First-principles data

With r²SCAN, we obtain for MgEu (Pm-3m) (-2% uniaxial strain along [001]) a mean Fermi velocity of 2.570 10⁵ m/s and a largest spin moment on one atom of 6.564 μB. Calculations on hcp Ir (pressurized to 10 GPa) with TPSS (remark: doubtful) yield a mean Fermi velocity of 5.448 10⁵ m/s. Calculations on the Cu-Au compound Cu3Au (Pm-3m) (lattice parameters set to Ag3Au values) with GGA-PBEsol (remark: doubtful) yield a mean Fermi velocity of 8.174 10⁵ m/s. Calculations on simple cubic Bi (Pm-3m) with RPBE (remark: doubtful) yield a mean Fermi velocity of 15.59 10⁵ m/s. Calculations on simple cubic Sb with optB88-vdW yield a mean Fermi velocity of 15.22 10⁵ m/s. Calculations on the Sc-Ta-Mn-Co compound ScTaMnCo (P4mm) with GGA-PBE yield a mean Fermi velocity of 2.927 10⁵ m/s and a largest spin moment on one atom of 0.406 μB. Calculations on L21 TiCo2Sn with GGA-PBEsol yield a mean Fermi velocity of 2.735 10⁵ m/s and a largest spin moment on one atom of 1.011 μB. As measured, it has an ordered moment of 1.03 μB (for Co, Moment per Co). With GGA-PBEsol, we obtain for titanium oxide (TiO) (P42/mmc) (pressurized to 10 GPa) a mean Fermi velocity of 2.149 10⁵ m/s.